Simulation summary

tetragonal In2AlN3 (I-4m2, tetragonal) by r2SCAN-L => calculated smallest direct gap 0.621 eV
LaLi4In (Cmmm) by HSE06 => lowest optical phonon at the zone centre (negative if imaginary) 50.01 cm⁻¹
CaRuO4 (I41/a), +1% biaxial strain in the (001) plane by HSE06 => calculated smallest direct gap 2.239 eV, largest spin moment on one atom 0.948 μB, energy relative to the unstrained cell 1.281 meV/atom, mean in-plane stress, positive in tension 1.547 GPa
PdNiGe (P4/nmm), +0.5% uniaxial strain along [001] by r²SCAN => lattice constant a 3.603 Å, lattice constant c 6.245 Å, density 9.738 g/cm³, mean distance to the nearest neighbour 2.396 Å, shortest distance from Ni to its first shell of neighbours 2.360 Å, longest distance from Ni to its first shell of neighbours 2.548 Å; vs experiment: unstrained PdNiGe (PbFCl type, P4/nmm): a = 3.595, c = 6.272 Å (X-ray diffraction), density = 9.74 g/cm³ (X-ray density, X-ray diffraction)
tetragonal TiZn (P4/nmm, tetragonal), at the lattice parameters of TiAg by HISS => lowest optical phonon at the zone centre (negative if imaginary) 99.33 cm⁻¹
triclinic Ge2AlGa3O8 (P1, triclinic) by PBEsol => shear modulus (Hill average) 24.31 GPa, Young's modulus (Hill average) 62.23 GPa, highest zone-centre vibration of the computed cell 910.7 cm⁻¹, energy of mixing from GeGa2O4 and GeAl2O4 in the Ama2 structure 2.174 meV/atom, Poisson's ratio (Hill average) 0.280, longitudinal speed of sound in a polycrystal 4.349 km/s
Na2LaBiTeS3 (Pm) by r²SCAN => volume 27 Å³ per atom
rhombohedral CaLaAsS (R3m, rhombohedral) by HSE06 => calculated band gap 1.2 eV
monoclinic AgAl3 (C2/c, monoclinic) by HISS => calculated band gap 0.0 eV
triclinic Gd3CuO6 (P-1, triclinic) by M06-2X => largest spin moment on one atom 6.858 μB
tetragonal Ni3Sn (I4/mmm, tetragonal) by PET-MAD-S 1.6 (machine-learned potential) (remark: without LO-TO splitting) => highest zone-center phonon 258 cm⁻¹
RbCu3O2 (P-3m1) by MACE-MPA-0 (machine-learned potential) => lowest optical phonon at the zone centre (negative if imaginary) 26.94 cm⁻¹
orthorhombic Ta3Cu (Cmmm, orthorhombic) by r²SCAN => density of states within about 0.2 eV of the Fermi level 0.854 states/eV per atom, mean Fermi velocity 4.254 10⁵ m/s, shear modulus (Hill average) 56.42 GPa, Young's modulus (Hill average) 154.2 GPa, Poisson's ratio (Hill average) 0.366, longitudinal speed of sound in a polycrystal 4.195 km/s
orthorhombic KCaI2Br (Cmcm, orthorhombic) by optB88-vdW => electron effective mass 0.68 electron masses
monoclinic Ba2InSn3 (Cm, monoclinic) by BEEF-vdW => density of states within about 0.2 eV of the Fermi level 0.543 states/eV per atom
ScGaAl (P4/nmm) by r²SCAN (remark: doubtful) => Drude plasma energy (in the basal plane) 4.629 eV
monoclinic Ba2SnO4 (P2_1/m, monoclinic) by MACE-MPA-0 (machine-learned potential) => highest zone-centre vibration of the computed cell 621.3 cm⁻¹
tetragonal ordered PtS0.5Se0.5 (P-4m2, tetragonal), uniaxial strain ε = -1% along [110] by LDA => calculated band gap 0.2 eV
tetragonal ordered AlAs0.8Sb0.2 (I-4m2, tetragonal) by GFN1-xTB (tight binding) (remark: without LO-TO splitting) => highest zone-center phonon 387 cm⁻¹
rhombohedral ordered Cd0.75Hg0.25Te (R3m, rhombohedral), uniaxial strain ε = +0.75% along [1-100] by PET-OMat-S (machine-learned potential) => volume 37 Å³ per atom
Au2ZnSnTe4 (I-4) by r2SCAN+D3(BJ) => calculated band gap 0.0 eV
tetragonal NaN3 (I4/mcm, tetragonal) by vdW-DF-cx => bulk modulus 31 GPa; vs experiment: NaN3 (C2/m): bulk modulus = 17.56 GPa (equation of state)
orthorhombic ordered Mg0.75Zn0.25O (Imm2, orthorhombic), 12 GPa by r²SCAN => lattice constant a 3.401 Å, lattice constant b 8.262 Å, lattice constant c 5.855 Å, density 4.083 g/cm³, mean distance to the nearest neighbour 1.955 Å, shortest distance from Zn to its first shell of neighbours 1.958 Å
orthorhombic Cu2CdSiSe4 (Pmn2_1, orthorhombic), uniaxial strain ε = +2% along [100] by HSE06 (remark: without LO-TO splitting) => highest zone-center phonon 425 cm⁻¹
tetragonal BiAlO2S (P4mm, tetragonal) by MACE-MPA-0 (machine-learned potential) => lowest optical phonon at the zone centre (negative if imaginary) 122.9 cm⁻¹
orthorhombic CdTa2O6 (Imm2, orthorhombic) by AM05 (remark: doubtful) => electron effective mass 0.74 electron masses
tetragonal CaCo2BP (I4mm, tetragonal) by PBEsol => phonon-limited resistivity at 300 K 17 μΩ cm
monoclinic TaNbO2I4 (Cm, monoclinic) by PBEsol (remark: doubtful) => electron effective mass 0.50 electron masses
monoclinic SnO2 (C2/m, monoclinic) by PBEsol => lowest optical phonon at the zone centre (negative if imaginary) 103.3 cm⁻¹, mean lattice thermal conductivity at 300 K 24.27 W/(m K), mean lattice thermal conductivity at 300 K with a single isotope of each element 25.16 W/(m K); vs experiment: SnO2 (P42/mnm): thermal conductivity = 30.3 W/(m K) (ceramic, 311 K, 98% SnO2, bulk density 6.62 g/cm3)
hexagonal Ti3Rh2CoAl3 (P-62m, hexagonal) by HSE06 (remark: without LO-TO splitting) => highest zone-center phonon 379 cm⁻¹
orthorhombic Ti2Hf2CN3 (Imm2, orthorhombic) by OFR2 => density of states within about 0.2 eV of the Fermi level 0.329 states/eV per atom
monoclinic Al3GaSnAs2Se (Cm, monoclinic) by HSE06 => density 4.150 g/cm³, mean distance to the nearest neighbour 2.502 Å, lattice constant a 8.231 Å, lattice constant b 8.234 Å, lattice constant c 7.149 Å, β of the conventional cell 124.6 °